{"compound": "orthorhombic GeS", "space_group": "Pnma", "method": "GW (G0W0 from PBE)", "computed band-gap energy [eV]": 1.7, "measured": "band gap 1.59 eV (single crystal, room-temperature absorption)"}
{"compound": "Te", "space_group": "P3121", "system": "at 1 GPa", "method": "PBEsol", "computed band-gap energy [eV]": 0.0, "measured": "Te (P3121) at ambient pressure: band gap 0.33 eV (298 K)"}
{"compound": "SnI2", "space_group": "P3m1", "system": "on the lattice of PbI2", "method": "GW (G0W0 from PBEsol)", "computed band-gap energy [eV]": 2.7, "measured": "unstrained SnI2 (C2/m): band gap 2.4 eV"}
{"compound": "MgCaRh2Ge2", "space_group": "P4mm", "method": "PBEsol+DMFT", "computed band-gap energy [eV]": 0.0}